Simulation summary

compound, space group, system, method, remark, result, observed
Sc3Bi2, R-3m, -, HSE06, -, V/N 27 Å3/atom, -
ZrSiO4, P63mc, -, r2SCAN, without LO-TO splitting, highest Γ-point phonon frequency 1125 cm-1, "ZrSiO4 (zircon, tetragonal, I41/amd): highest zone-centre phonon 1008 cm⁻¹ (Raman spectroscopy)"
MnGe2I6, C2/m, -, SCAN+rVV10, -, V/N 35 Å3/atom, -
kesterite Cu2ZnSnS4, -, biaxially strained by -2.4% in the (001) plane, PBEsol, doubtful: the gap is so narrow that the bands may be crossed or inverted, calculated band-gap energy 0.1 eV, -